First-principles data

With r²SCAN, we obtain for Sn₂Te₂SeS (No. 6) an atomic volume of 30 A^3/atom.
Calculations on PtSnO (No. 156) with LDA yield an atomic volume of 15 A^3/atom.
With BEEF-vdW, we obtain for TlCu₃S₂ (No. 12) an atomic volume of 19 A^3/atom.
Calculations on Ge₄TeSeS₄ (No. 1) with N12 (remark: doubtful: it relaxed to a cell whose proportions differ from the given one's by over 8%) yield an atomic volume of 35 A^3/atom.
With optB88-vdW, we obtain for ordered Mg₀.₇₅Zn₀.₂₅S (No. 160) an atomic volume of 22 A^3/atom.
Experiment gives Si (Fd-3m) a volume of 20.02 Å³/atom (298 K, diffraction). Calculations on Si (No. 12) with PET-OMat-S (machine-learned potential) yield an atomic volume of 21 A^3/atom.
With r²SCAN+rVV10, we obtain for Pb₃Zn₂S₅ (No. 160) an atomic volume of 24 A^3/atom.
Calculations on CdHg2Zn2Te5 (R3m) with HISS+SOC yield an atomic volume of 32 A^3/atom.
Calculations on Na₂TlSbSe₄ (No. 121) with PBEsol yield an atomic volume of 30 A^3/atom.
With MACE-MPA-0 (machine-learned potential), we obtain for Sc₄TiO₄ (No. 87) an atomic volume of 12 A^3/atom.
In the lab, AgAlS2 (I-42d) shows a volume of 20.80 Å³/atom (diffraction). Calculations on chalcopyrite AgAlS₂ with MACE-MPA-0+D3(BJ) (machine-learned potential) yield an atomic volume of 21 A^3/atom.
Calculations on B₂AsN (No. 115) (pressurized to 2 GPa) with SG4 yield an atomic volume of 9 A^3/atom.